DFT results

When UAlSi (I4̄m2, tetragonal) is calculated with r²SCAN, the density is 7.88 g/cm³, the energy above competing phases is 14 meV/atom, the cohesive energy is 4.92 eV/atom and the states at Fermi level is 0.31 per eV per atom.

We ran HSE06+D3 on Cu₃I₂Cl (Cmc2₁, orthorhombic) and found that its net magnetic moment is 0.00 μB per atom.

When Fe4B6O13 (P1) is calculated with r²SCAN+U, the calculated band gap is 2.83 eV.

When Gd₂Ir₉B (P6/mmm, hexagonal) is calculated with a learned potential, which relaxed it where DFT didn't, the volume, as a learned potential alone relaxes it is 16.16 Å³ per atom, the formation energy, as a learned potential alone relaxes it is -0.352 eV per atom and the energy above rivals, as a learned potential alone relaxes it is 120 meV per atom.

We ran r²SCAN on Hf₂TcRh (Fm3̄m, cubic) and found that its volume is 17.0 Å³ per atom.

We ran r²SCAN on NaRuF4 (Fdd2) and found that its largest atomic moment is 0.62 μB, its magnetisation is 0.00 T and its lead of parallel spins over the best other order is -4 meV per magnetic atom.

When Ce2ThBr10 (I4/mmm) is calculated with r²SCAN+U (remark: the magnetic order is undecided), the largest atomic moment is 1.00 μB, the magnetisation is 0.05 T and the lead of parallel spins over the best other order is 0.0 meV per magnetic atom.

We ran r²SCAN on Th₁₃Co₈Au₆Pb₁₃ (R3, rhombohedral) (remark: the magnetic order is undecided) and found that its net magnetic moment is 0.00 μB per atom.

When RbLiSiN₂ (Cccm, orthorhombic) is calculated with HSE06, the net magnetic moment is 0.00 μB per atom.

We ran HSE06 on SrCdO₂ (R3̄m, rhombohedral) and found that its volume is 14.8 Å³ per atom.

When Cd₂NiWO₆ (R3̄, rhombohedral) is calculated with r²SCAN+U, the formation energy is -1.68 eV per atom.

We ran r²SCAN on Sr₁₂(O₂)₁₃ (P1̄, triclinic) and found that its density is 4.37 g/cm³.

We ran r²SCAN on Ag₂PdCl₆ (P3̄1m, trigonal) and found that its volume is 26.2 Å³ per atom.

We ran r²SCAN+U on BaNiF₄ (Cmc2₁, orthorhombic) and found that its volume is 14.6 Å³ per atom. When it is measured, the volume is 14.59 Å³/atom (296 K, diffraction).

We ran HSE06 on Ba3CaTa2O9 (P-3m1) and found that its calculated least direct gap is 5.02 eV.

When CeNiSi (I4₁md, tetragonal) is calculated with r²SCAN, the volume is 18.9 Å³ per atom.

When TaCoGe (Pnma, orthorhombic) is calculated with PBE, the volume is 14.1 Å³ per atom.

When TlCuFe2Te4 (Fmm2) is calculated with r²SCAN+rVV10, the calculated band gap is 0.35 eV.

When MoSi2-type FeAl2 (I4/mmm) is calculated with PBE, the formation energy is -0.35 eV per atom. Measurements on FeAl2 (P-1) find a formation enthalpy of -18.9 kcal/mol (298 K).

When SrTeO3 (P213) is calculated with r²SCAN, the volume is 17.9 Å³ per atom. Experimentally, SrTeO3 (C2) has a volume of 17.89 Å³/atom (295 K, diffraction).

We ran r²SCAN+U on rock-salt LiBr (Fm-3m) and found that its density is 3.50 g/cm³. Measurements on it find a density of 3.47 g/cm³ (single crystal, 298 K).

When RbBa₂Nb₃O₁₀ (Cm, monoclinic) is calculated with HSE06, the calculated least direct gap is 3.74 eV.

We ran HSEsol on Rb₂AgPdBr₆ (I4/mmm, tetragonal) and found that its calculated band gap is 0.00 eV.

We ran PBE on Sm₃Rh₂ (R3̄, rhombohedral) and found that its volume is 24.8 Å³ per atom. When it is measured, the volume is 24.08 Å³/atom (diffraction).